First-principles data

formula  symmetry  system  measured  method  remark  result
MnCl2  C2/m  -  MnCl2 (R-3m): formation enthalpy = -481.4 kJ/mol (298 K, quoted from the National Bureau of Standards tables)  DFT (LDA)  -  ΔHf -1.26 eV/atom
ordered Cd0.5Zn0.5Cl2  -  2D form, +3.6% in-plane biaxial strain  -  DFT-PBE  -  E_vac − E_CBM 4.20 eV
Cs3NbO8  I-42m  -  -  PBE0@PBE  -  calculated band-gap energy 5.91 eV
Ba3C  P63/mcm  -  -  MACE-MPA-0 (machine-learned potential)  -  V/N 45.8 Å3/atom
Cd2AsCl  R-3m  -  -  PET-OMAD-S (machine-learned potential)  -  ΔHf -0.33 eV/atom
hexagonal diamond silicon  P63/mmc  ε_biax = +0.5% in the (10-10) plane  -  spline MEAM (force field)  -  lowest optical phonon frequency at Γ (imaginary shown as negative) 161.8 cm^-1
intermetallic FeIr  R-3m  -  -  DFT-PBE  doubtful: the average over energy may be far from the value at the Fermi level itself, and can even change the other way  electronic density of states near the Fermi level (within about 0.4 eV) 0.922 states/eV per atom
LaYO3  P-3m1  +3.6% biaxial strain in the (0001) plane  -  GW (G₀W₀@PBE)  -  calculated Eg^dir 5.322 eV
ordered Ga0.75In0.25N  P3m1  -  -  PET-MAD-S 1.6 (machine-learned potential)  -  ΔHf -0.48 eV/atom
KNa2AsO4  I-42m  with the lattice vectors of KAg2AsO4  -  PBE+D3(BJ)  -  harmonic mean of the directional hole effective masses 4.021 m_0
tantalum disulfide  -  2D form, -1.2% in-plane biaxial strain  -  DFT-PBEsol  -  avg. NN distance rNN 2.451 Å; z_max − z_min of the atomic positions 3.143 Å; shortest bond length from S to its first coordination sphere 2.451 Å; maximum distance from S to its first-shell neighbors 2.451 Å
CdGe2HfO5  P3m1  on the lattice of ZnGe2HfO5  -  rev-vdW-DF2  -  avg. NN distance rNN 2.082 Å; average of the 3 shortest interatomic distances from the Cd site 2.079 Å
ordered Hf0.25Zr0.75O2  C222  -  -  PET-OMat-S (machine-learned potential)  -  V/N 14.5 Å3/atom
thiospinel CuCr4FeS8  -  -  -  MACE-MPA-0 (machine-learned potential)  -  ΔHf -0.59 eV/atom
Ge7Sn  P3m1  +1% biaxial strain in the (0001) plane  -  DFT-PBEsol  -  a-axis lattice constant 4.128 Å; c lattice constant 13.38 Å; volumetric mass density 5.271 g/cm³; avg. NN distance rNN 2.493 Å; shortest bond length from Ge to its first coordination sphere 2.462 Å; maximum distance from Ge to its first-shell neighbors 2.635 Å
aluminum arsenide  Pa-3  -  AlAs (F-43m): shear modulus = 44 GPa, Young's modulus = 116 GPa; AlAs (zincblende, F-43m): Poisson's ratio = 0.3  GFN1-xTB (tight binding)  -  G_VRH 35.28 GPa; Young's modulus E in the Hill approximation 90.00 GPa; c11 115.2 GPa; c12 42.66 GPa; c44 34.63 GPa; VRH Poisson's ratio 0.276
ω-titanium  -  ε_biax = +2% in the (10-10) plane  unstrained Ti (P63/mmc): band gap = 0 eV (a metal, no gap)  DFT (LDA)  -  calculated band-gap energy 0.00 eV
In3GaAl2As6 (indium gallium aluminum arsenide)  P3m1  -  -  PET-OMAD-S (machine-learned potential)  -  incompressibility 59 GPa
HfGe3Si2N8  Pm  -  -  DFT-PBE  -  volumetric mass density 5.270 g/cm³; avg. NN distance rNN 1.814 Å; a-axis lattice constant 8.105 Å; b 3.098 Å; c lattice constant 8.108 Å; lattice angle β of the conventional cell 119.1 deg
GeSi2  C2/m  ε_biax = +3% in the (001) plane  -  MS2  -  calculated band-gap energy 0.54 eV
LaSb2  Cmce  -  formation enthalpy = -276 kJ/mol (300 K, direct-reaction isoperibol calorimetry)  PBE+D3(BJ)  -  ΔHf -0.90 eV/atom
W3N8 (tungsten nitride)  Cmmm  ε_biax = +0.5% in the (100) plane  -  rev-vdW-DF2  -  electronic density of states near the Fermi level (within about 0.4 eV) 0.751 states/eV per atom
tungsten disulfide  P63/mmc  ε_biax = +1.2% in the (0001) plane  unstrained WS2 (3R, R3m): electronic permittivity = 19 (in the basal plane, 298 K, derived from reflectance at 0.83 um)  PBE+D3(BJ)  -  lowest optical phonon frequency at Γ (imaginary shown as negative) 29.48 cm^-1; one-third of the trace of the high-frequency dielectric tensor 11.74
VPt2Si3 (vanadium platinum silicide)  Pmc21  ε_biax = -1.2% in the (001) plane  -  DFT-PBEsol  -  electronic density of states near the Fermi level (within about 0.4 eV) 0.339 states/eV per atom; E_strain 4.790 meV/atom; mean biaxial stress (tension positive) -4.571 GPa